Compound  Space group  experiment  Theory  Volume at 300 K with vibrations by PBEsol [Å³ per atom]
α-CsCl  Pm-3m  volume 34.84 Å³/atom (diffraction)  PBEsol, at 300 K with vibrations  35.31
B4Y  #127  volume 10.16 Å³/atom (diffraction)  PBEsol, at 300 K with vibrations  10.08
Na2U3F12  P3  -  PBEsol, at 300 K with vibrations  14.32
Mo3Si4U2  #14  -  PBEsol, at 300 K with vibrations  16.32
AlCaN3Si  #9  -  PBEsol, at 300 K with vibrations  11.80
rock-salt CsF  Fm-3m  volume 27.11 Å³/atom (diffraction)  PBEsol, at 300 K with vibrations  27.37
NaRhS2  #166  -  PBEsol, at 300 K with vibrations  17.62
Cs2S4SiZn  #5  -  PBEsol, at 300 K with vibrations  30.53
AgNaTe  #129  -  PBEsol, at 300 K with vibrations  25.58
BCuS2  #122  -  PBEsol, at 300 K with vibrations  13.92